DFT results

Bi2Te3 in P21/m
functional: r2SCAN
median ħω of optical transitions: 2.423 eV

Ni3Fe2Co in Cm
functional: MACE-MPA-0 (machine-learned potential)
bulk modulus B0: 180 GPa

monoclinic ZnAg2SiSSe3 in Cm, -1.2% biaxial strain in the (001) plane
functional: HSE06
theoretical band gap: 2.0 eV

V2MoO8 in C2
functional: MACE-MPA-0 (machine-learned potential)
θD^el: 390.2 K

Pb2OSe in P4/nmm
functional: BEEF-vdW
theoretical band gap: 1.1 eV

Sr6TeS4Se in C2/m, at 1.5 GPa
functional: HSE06
theoretical band gap: 2.9 eV

orthorhombic Ni3Pt2CoFe2 in Pmmm
functional: PBEsol
ΔHf: -0.1 eV per atom

hexagonal SnTa4C2As in P-6m2
functional: HSE12s
V/N: 15 Å³/atom

rhombohedral Rh3CoAs4S4 in R3
functional: TASK
theoretical band gap: 1.2 eV

tetragonal Ni2LaS4 in I41/a, spins ferromagnetic
functional: r2SCAN
V/N: 19 Å³/atom

rhombohedral Na2CsAs in R3m
functional: rSCAN
remark: doubtful: it includes the strain energy of another functional's geometry
ΔHf: -0.5 eV per atom

rhombohedral CsIBr6 in R-3
functional: r2SCAN
V/N: 37 Å³/atom

scheelite-type LuVO4 in I41/a, +1.5% shear strain between [001] and [100]
functional: r2SCAN
electron effective mass m*: 2.25 mₑ

rhombohedral Sr2PI in R-3m
functional: PBEsol
hole effective mass (harmonic mean over directions): 0.687 mₑ
polycrystalline shear modulus in the Voigt-Reuss-Hill approximation: 19.53 GPa
Hill-averaged Young's modulus: 48.62 GPa
second-order elastic constant C11: 63.83 GPa
second-order elastic constant C12: 18.05 GPa

tetragonal Cu2Ag2O3 in I41/amd, at 9 GPa
functional: PBEsol+DMFT
max. long-lived d moment (PM state): 0.809 Bohr magnetons
largest equal-time local magnetic moment of any d shell: 0.931 Bohr magnetons

triclinic W2Nb2CN2 in P1
functional: r2SCAN+SOC
electronic density of states near the Fermi level (within about 0.4 eV): 0.316 states/eV per atom

tetragonal MnMg7O8 in P4/mmm, -0.5% uniaxial strain along [110]
functional: r2SCAN
threshold energy for strong absorption (10 per micrometer): 5.731 eV
reflectivity at 589 nm: 7.861 %
refractive index at 589 nm: 1.779
extinction coefficient at 589 nm: 0.000
refractive index at 193 nm: 2.069
extinction coefficient at 193 nm: 0.291

Ba3Mg2Cu2Bi4 in P-3m1, +2% biaxial strain in the (0001) plane, other dimensions held
functional: r2SCAN
E_strain: 7.468 meV atom⁻¹
average of the two in-plane principal stresses (tension taken as positive): 1.892 GPa

Sr5PbS6 in P-31m
functional: HSE06
theoretical smallest valence-to-conduction band gap at the same k-point: 3.535 eV
hole effective mass (harmonic mean over directions): 0.604 mₑ

monoclinic MgSnO2 in P21/m
functional: HSE06@PBE
theoretical smallest valence-to-conduction band gap at the same k-point: 3.219 eV

LuAgCuAl in F-43m
functional: HSE06
V/N: 18 Å³/atom

trigonal Ti2WV3C6 in P-3m1, on the lattice of Ta3WTi2C6
functional: HSE06
theoretical band gap: 0.0 eV

tetragonal Co2Ru3 in I4/mmm
functional: PBEsol
lattice parameter a: 2.615 angstrom
lattice parameter c: 17.79 angstrom
crystal density: 11.49 g/cm³
average nearest-neighbour interatomic distance: 2.514 angstrom
shortest Co–neighbor distance in the first coordination shell: 2.435 angstrom
longest Co–neighbour distance in the first coordination sphere: 2.615 angstrom

wolframite-type nickel tungstate
functional: r2SCAN
V/N: 11 Å³/atom
experimental value: volume 10.65 Å³/atom (diffraction)